First-principles data

La3FeSn intermetallic [No. 99] was studied in r2SCAN, where its formation energy equals -0.35 eV/atom.
lanthanum tantalum nitride (LaTa2N4) [No. 63] was studied in r2SCAN, where its formation energy equals -1.47 eV/atom.
beryllium iron fluoride (Be2FeF6) [No. 15] was studied in r²SCAN+U, where its valence band edge splitting ΔEv between spin channels equals 1.95 eV and its energy separation between the spin-up and spin-down conduction band minima equals 0.73 eV.
Sr3CaAs2N [Immm] was studied in r²SCAN+rVV10, where its DOS at the Fermi level equals 0.39 per eV per atom.
Bi2ZnS4 [C2/m] was studied in r2SCAN, where its incompressibility equals 31 GPa.
Within r²SCAN+rVV10, C7H8N4S [No. 4] is found to have an E(VB) − E(VB−1) of 0.15 eV.
Within r2SCAN, Y2Zn16Ga intermetallic [No. 160] is found to have a mean Bader charge on yttrium atoms of 1.62 e, a mean Bader charge on zinc atoms of -0.18 e and a mean Bader charge on gallium atoms of -0.30 e.
rubidium manganese plutonium sulfide (Rb4MnPu3S8) [No. 166] was studied in r²SCAN+rVV10, where its unsigned on-site spin magnetic moment (Mn, w/ SOC) equals 4.46 Bohr magnetons, its unsigned on-site spin magnetic moment (Pu, w/ SOC) equals 4.30 Bohr magnetons and its total spin magnetic moment with spin-orbit coupling equals 8.56 μB per formula unit.
Experimentally, SnSe (Pnma) has a smallest direct gap of 1.06 eV (orthorhombic layered, single crystal, 300 K, spectroscopic ellipsometry) and a band gap of 0.99 eV (orthorhombic (GeS-type, Pnma), single crystal, 20 K, x-polarised optical absorption). Within HSE06, orthorhombic tin(II) selenide [No. 62] is found to have a computed minimum direct energy gap of 1.30 eV, a computed electronic band gap Eg with SOC included of 1.01 eV and a computed smallest same-k valence-to-conduction gap with SOC of 1.28 eV.
Within r2SCAN, LiCdPdF6 [P42nm] is found to have a Pd magnetic moment of 0.62 Bohr magnetons.
Within r²SCAN+U, potassium manganese chromium oxide (KMnCr2O8) [No. 2] is found to have a V/N of 14.9 Å³/atom.
Within r2SCAN, scandium hafnium aluminum carbide (ScHf2AlC) [No. 123] is found to have an absolute value of eQV_zz/h at the hafnium nucleus of 5089 MHz, a Hf NQR frequency ν_NQR (highest line) of 1087 MHz, a Vzz(Al) of 0.03 ×10²¹ V/m², a Vzz(C) of 0.48 ×10²¹ V/m² and an asymmetry parameter η of the C EFG tensor of 0.00.
Pt9AgIn2 intermetallic [No. 123] was studied in r2SCAN, where its Pt–Ag nearest-neighbor distance equals 2.81 Å, its NN Pt–Pt separation equals 2.81 Å and its Pt–In nearest-neighbor distance equals 2.82 Å.
Experiment gives LaPdBi (F-43m) a band gap of 0.05 eV (polycrystal, thermal activation of resistivity above room temperature). Within HSE06, LaPdBi intermetallic [No. 186] is found to have a computed Eg of 0.00 eV.
ScRhPdGa intermetallic [No. 119] was studied in r2SCAN, where its plasma energy equals 4.96 eV, its Fermi velocity vF (rms) equals 7.09 ×10⁵ m/s, its ρ0 × λ equals 14.6 ×10⁻¹⁶ Ω m², its lowest free-carrier plasma energy equals 2.60 eV, its maximum plasma frequency equals 7.76 eV and its ρ0λ along the best axis equals 6.16 ×10⁻¹⁶ Ω m².
Within r2SCAN, Y3Rh4Zn intermetallic [No. 166] is found to have a real part of the relative permittivity at 633 nm of -4.3 and an absorptive part ε2 of the complex permittivity for 633 nm light of 13.